First-principles data

Within rev-vdW-DF2, a (101) surface slab of PtIn2 (around 11 angstroms thick, outermost indium swapped out for gallium) is found to have a work function Φ of 4.5 eV.

Zr substituting for Y in MgY2Rh4P3 (space group C222) (1 in 6) was studied in hybrid DFT (HSE06), where its DOS within ~0.4 eV of E_F equals 0.300 states/eV per atom.

A neutral vacancy on the oxygen sublattice in Ba7Bi3O2 (space group #139) (vs. pure elements, 24 atoms/cell) was studied in DFT-LDA (remark: doubtful: it includes the strain energy of another functional's geometry), where its formation enthalpy equals 6.9 eV.

rhombohedral Cr2Se3 (space group R-3) was studied in DFT (r2SCAN), where its DOS within ~0.4 eV of E_F equals 0.161 states/eV per atom, its degree of spin polarisation around E_F equals 87.10 % and its largest atomic spin magnetic moment equals 3.237 μ_B. Experimentally, it has an ordered moment of 2.6 μB (for Cr, 6.5 K, quoted from the magnetic structure study of Adachi et al.).

ScCo2Mg (space group Cmcm) was studied in optB88-vdW (remark: doubtful: it includes the strain energy of another functional's geometry), where its E_f equals -0.2 eV/atom.

Within PET-OMat-S (machine-learned potential), a 2D sheet of ScIn2Se4 (space group #166) (1-layer-thick film) (remark: doubtful: it includes the strain energy of another functional's geometry) is found to have an E_f of -0.9 eV/atom.

Ba2MgZn3Si4 (space group #115) was studied in WC, where its DOS within ~0.4 eV of E_F equals 0.269 states/eV per atom.

A 2D sheet of In2ZrSe3 (space group #11) (1-layer-thick film) was studied in DFT-LDA, where its electron affinity χ equals 4.2 eV.

the Li2UBr6(010) surface (space group #12) (11.7 Å thick film) was studied in r2SCAN+SOC (remark: doubtful: it includes the strain energy of another functional's geometry), where its γ_surf equals 0.1 J m-2.

TiV2WSi2 (space group #6) was studied in DFT-LDA, where its DOS within ~0.4 eV of E_F equals 0.735 states/eV per atom.

Pb substituting for Sb in CsCaSbCl6 (space group P312) (25% Pb) was studied in DFT (r2SCAN), where its a equals 7.084 Å, its unit cell dimension c equals 7.672 Å, its ⟨d⟩ from the doped site to its 6 NNs equals 2.722 Å and its change in average atomic volume equals 0.327 %.

Within DFT (PBEsol), the (110) surface of Mo3Cr (space group P4/mmm) (4.3 Å film) is found to have a γ_surf of 3.0 J m-2.